First-principles data

With hybrid DFT (HSE06), we obtain for MgMoN2 (space group P-6m2) a calculated band gap of 0.88 eV.

Calculations on Rb4Sr2ZrNbO7N (space group Pc, no. 7) with DD-RSH-CAM with spin-orbit coupling yield a calculated band gap of 5.95 eV.

With DFT (r2SCAN), we obtain for Ca2Co20CuB6 (space group Fm-3m) a calculated band gap of 0.00 eV.

With hybrid DFT (HSE06), we obtain for Rb6Na4Cu2BiSb3 (space group R-3m, no. 166) a calculated band gap of 1.25 eV.

Calculations on LiAlO2 (space group I-42d) with PBE0 yield a calculated band gap of 7.71 eV.

Calculations on In4HfSe2S6 (space group R3m, no. 160) with hybrid DFT (HSE06) yield a calculated band gap of 1.66 eV.

Calculations on Sr2NdSbO6 (space group P2_1/c, no. 14) with DFT (r2SCAN) (remark: 4f levels left out) yield a calculated band gap of 4.51 eV.

With DFT (r2SCAN), we obtain for TaWMoRe (space group F-43m, no. 216) a calculated band gap of 0.00 eV.

Calculations on PbO2 (space group P4/nmm, no. 129) with hybrid DFT (HSE06) yield a calculated band gap of 1.98 eV. Measurements on PbO2 (β, P42/mnm) find an optical gap of 1.7 eV.

With DFT (r2SCAN), we obtain for ScCoSi2 (space group P63/mmc) a calculated band gap of 0.00 eV.

With hybrid DFT (HSE06), we obtain for Zr12Sn2TaMoO32 (space group Fmm2, no. 42) a calculated band gap of 2.36 eV.

With r2SCAN+rVV10, we obtain for Na3Zn4InF12 (space group Pm, no. 6) a calculated band gap of 2.92 eV.

With DFT (r2SCAN), we obtain for KNb8O14 (space group C2/m) a calculated band gap of 0.00 eV.

Calculations on Ba23Sr6BeO30 (space group P1, no. 1) with PBE0 yield a calculated band gap of 4.39 eV.

With hybrid DFT (HSE06), we obtain for ordered Ga0.5Al0.5N (space group P-4m2, no. 115) a calculated band gap of 3.65 eV.

Calculations on Al2OSe2 (space group R-3m) with hybrid DFT (HSE06) yield a calculated band gap of 4.29 eV.

With hybrid DFT (HSE06), we obtain for portlandite Ca(OH)2 a calculated band gap of 6.03 eV.

Calculations on Bi3B4Br5 (space group P1, no. 1) with hybrid DFT (HSE06) yield a calculated band gap of 1.62 eV.

With DD-r2SCANH with spin-orbit coupling, we obtain for Al15Ti8IrO40 (space group P1, no. 1) a calculated band gap of 3.61 eV.

Calculations on Na4Zn3Se5 (space group Pnma, no. 62) with DFT (r2SCAN) yield a calculated band gap of 1.97 eV.

With DFT (r2SCAN), we obtain for ordered Hf0.5Zr0.5O2 (space group P2_1/c, no. 14) a calculated band gap of 4.27 eV.

With hybrid DFT (HSE06), we obtain for RbGeCl3 (space group P2_1/m, no. 11) a calculated band gap of 4.62 eV. When it is measured, the optical gap is 3.9 eV (powder, UV-visible absorption edge).

Calculations on PbLa2Sb2Te2Se (space group P4/nmm, no. 129) with DFT (PBEsol) yield a calculated band gap of 0.00 eV.

With HSE06+D3, we obtain for RbGeBr3 (space group R3m, no. 160) a calculated band gap of 1.20 eV. In the lab, RbGeBr3 (perovskite) shows a band gap of 2.74 eV.